First-principles data

Q: What does DFT-LDA give for Pb₂HfSnO₆ (P4/mmm) (remark: doubtful: it includes the strain energy of another functional's geometry)?
A: The E_f is -2.30 eV per atom.

Q: What does DFT-LDA give for Ni₅Zn₄Ga (P4/m) (remark: doubtful: it includes the strain energy of another functional's geometry)?
A: The E_f is -0.27 eV per atom.

Q: What does WC give for PtInSn (P4/mmm) (remark: doubtful: it includes the strain energy of another functional's geometry)?
A: The E_f is -0.42 eV per atom.

Task: estimate the LAK result for ZrTiSi2 (Pmc21) (remark: doubtful: it includes the strain energy of another functional's geometry).
Answer: E_f -0.77 eV per atom

Task: estimate the GGA-PBE result for BaPdO₂ (P4/mmm).
Answer: E_f -1.53 eV per atom

Q: What does MACE-MPA-0 (machine-learned potential) give for LiIrAl2 (Fm-3m)?
A: The E_f is -0.74 eV per atom.

Task: estimate the GGA-PBE result for MgHg₂SeTe₂ (P3m1).
Answer: E_f -0.43 eV per atom

Task: estimate the GGA-PBE result for Ba₂HoVTe₅ (Cmc2₁).
Answer: E_f -1.46 eV per atom

Task: estimate the GGA-PBEsol result for Ga₂AlN₃ (Cm).
Answer: E_f -0.92 eV per atom

Experimentally, HfO2 (monoclinic, P21/c) has a formation enthalpy of -1144.7 kJ/mol (298 K).
Task: estimate the r²SCAN result for HfO2 (C2/m) (remark: doubtful).
Answer: E_f -3.85 eV per atom

Task: estimate the DFT-LDA result for TiIr4Al (F-43m) (remark: doubtful: it includes the strain energy of another functional's geometry).
Answer: E_f -0.14 eV per atom

Q: What does WC give for BaCu₃Ga₄ (P4/mmm) (remark: doubtful: it includes the strain energy of another functional's geometry)?
A: The E_f is -0.17 eV per atom.

Q: What does DFT-LDA give for Si5C3Ge2 (R3m)?
A: The E_f is 0.44 eV per atom.

Q: What does PET-MAD-S 1.6 (machine-learned potential) give for ordered Sc₁.₅Al₀.₅BN₃ (Cm)?
A: The E_f is -1.27 eV per atom.

Task: estimate the rSCAN result for TiTa₂Si₆ (C222) (remark: doubtful: it includes the strain energy of another functional's geometry).
Answer: E_f -0.49 eV per atom

Q: What does revPBE+D3(BJ) give for ordered LiBr₀.₅Cl₀.₅ (Fd3̄m) (remark: doubtful: it includes the strain energy of another functional's geometry)?
A: The E_f is -1.91 eV per atom.

Task: estimate the PBE+D3(BJ) result for Li₄AgCuAs₂ (R3m) (remark: doubtful: it includes the strain energy of another functional's geometry).
Answer: E_f -0.51 eV per atom

Q: What does DFT-LDA give for CuIrNiAl (R3m) (remark: doubtful: it includes the strain energy of another functional's geometry)?
A: The E_f is -0.18 eV per atom.

Task: estimate the GGA-PBEsol result for Li₄Ag₂ZnSn (R3m).
Answer: E_f -0.30 eV per atom

Task: estimate the DFT-LDA result for TaWCN (Pmn2₁).
Answer: E_f -0.83 eV per atom

Q: What does SevenNet-0 (machine-learned potential) give for ordered CuIn₀.₅Al₀.₅O₂ (C2/m)?
A: The E_f is -1.59 eV per atom.

Task: estimate the MS2 result for HfGeO₄ (P4̄m2) (remark: doubtful: it includes the strain energy of another functional's geometry).
Answer: E_f -2.35 eV per atom

Q: What does r²SCAN give for PtAu (Pm3̄m)?
A: The E_f is 0.12 eV per atom.

Task: estimate the PBE+U result for Li₃CoNi₄O₈ (C2/m).
Answer: E_f -1.51 eV per atom

Task: estimate the PW91 result for ordered Ni₂In₁.₅Al₁.₅ (P2/m) (remark: doubtful: it includes the strain energy of another functional's geometry).
Answer: E_f -0.34 eV per atom

Task: estimate the GGA-PBE result for CaMnSnO₄ (Imma).
Answer: E_f -1.96 eV per atom

Q: What does vdW-DF-C09 give for LuAgAs₄O₁₂ (P1̄) (remark: doubtful: it includes the strain energy of another functional's geometry)?
A: The E_f is -1.35 eV per atom.

Task: estimate the PET-MAD-S 1.6 (machine-learned potential) result for ScNaSn (F4̄3m).
Answer: E_f 0.13 eV per atom

Task: estimate the GGA-PBE result for Pd5Pb3 (Pbam).
Answer: E_f -0.19 eV per atom

Q: What does MACE-MPA-0 (machine-learned potential) give for Al3O4 (Imma) (remark: doubtful: it relaxed to a cell whose proportions differ from the given one's by over 8%)?
A: The E_f is -2.73 eV per atom.

Experimentally, TiAl (P4/mmm) has a formation enthalpy of -72.7 kJ/mol.
Q: What does r²SCAN give for gamma TiAl?
A: The E_f is -0.45 eV per atom.

As measured, LiZnN (F-43m) has a formation enthalpy of -137 kJ/mol (powder, high-temperature oxide melt drop solution calorimetry).
Q: What does GGA-PBEsol give for LiZnN (P2₁/c)?
A: The E_f is -0.29 eV per atom.